{"compound": "zirconium manganese silicide ZrMn4Si2", "space_group": "P42/mnm, tetragonal", "method": "r2SCAN", "cell volume per atom [Å3/atom]": 14}
{"compound": "gallium chromium molybdenum telluride GaCrMoTe4", "space_group": "R3m, rhombohedral", "method": "r²SCAN+rVV10", "cell volume per atom [Å3/atom]": 26}
{"compound": "yttrium copper carbide Y2CuC", "space_group": "C2/m, monoclinic", "system": "no spin", "method": "r2SCAN", "cell volume per atom [Å3/atom]": 20}
{"compound": "GeRu2O6", "space_group": "Immm, orthorhombic", "method": "r2SCAN", "cell volume per atom [Å3/atom]": 9}
{"compound": "manganese iron germanide Mn2Fe3Ge", "space_group": "P4332, cubic", "method": "r2SCAN", "cell volume per atom [Å3/atom]": 14}
{"compound": "FeWCl6", "space_group": "Pmma", "method": "r²SCAN+U+rVV10", "cell volume per atom [Å3/atom]": 25}
{"compound": "magnesium ruthenium oxide Mg2RuO4", "space_group": "P4122, tetragonal", "method": "r2SCAN", "cell volume per atom [Å3/atom]": 11}
{"compound": "AgCu2AsO4", "space_group": "Cc", "method": "r²SCAN+rVV10", "cell volume per atom [Å3/atom]": 13}
{"compound": "platinum beryllium boride PtBe2B2", "space_group": "Pmmn, orthorhombic", "method": "r2SCAN", "cell volume per atom [Å3/atom]": 9}
{"compound": "RhMn2H4Br", "space_group": "P-4m2, tetragonal", "method": "r²SCAN+rVV10", "cell volume per atom [Å3/atom]": 14}
{"compound": "aluminum orthoborate", "space_group": "Pbcn, orthorhombic", "method": "r2SCAN", "cell volume per atom [Å3/atom]": 8, "experimental value": "AlBO3 (R-3c): volume = 7.91 Å³/atom (diffraction)"}
{"compound": "WCuSi", "space_group": "P-3m1", "method": "r2SCAN", "cell volume per atom [Å3/atom]": 14}
{"compound": "Cr-Sn-Bi compound Cr2SnBi4", "space_group": "P-3m1, trigonal", "method": "r²SCAN+rVV10", "cell volume per atom [Å3/atom]": 28}
{"compound": "GaGeO4(CO2)", "space_group": "Pmmn", "method": "r²SCAN+rVV10", "cell volume per atom [Å3/atom]": 13}
{"compound": "lanthanum gold oxide LaAu3O6", "space_group": "Pmmn, orthorhombic", "method": "r2SCAN", "cell volume per atom [Å3/atom]": 15}
{"compound": "W-Cr-Cu compound W2CrCu3", "space_group": "P63/mmc, hexagonal", "method": "r2SCAN", "cell volume per atom [Å3/atom]": 13}
{"compound": "sodium copper nickel oxide NaCuNi3O8", "space_group": "R-3m, rhombohedral", "method": "r²SCAN+U", "cell volume per atom [Å3/atom]": 12}
{"compound": "double perovskite IrCoLa2O6", "method": "r²SCAN+U", "cell volume per atom [Å3/atom]": 13}
{"compound": "chromium gold carbide Cr2Au2C", "space_group": "P-3m1, trigonal", "method": "r2SCAN", "cell volume per atom [Å3/atom]": 14}
{"compound": "Mg3O2Se", "space_group": "Imm2", "method": "r²SCAN+rVV10", "cell volume per atom [Å3/atom]": 15}
{"compound": "BaMg2SbAs", "space_group": "Pnma", "method": "HSE06+D3", "cell volume per atom [Å3/atom]": 27}
{"compound": "titanium zinc silicide Ti2Zn3Si", "space_group": "P4mm, tetragonal", "method": "r2SCAN", "cell volume per atom [Å3/atom]": 15}
{"compound": "Sn3SbAs", "space_group": "P-3m1, trigonal", "method": "r²SCAN+rVV10", "cell volume per atom [Å3/atom]": 28}
{"compound": "TiNbSn2", "space_group": "Pm", "system": "no spin", "method": "r2SCAN", "cell volume per atom [Å3/atom]": 20}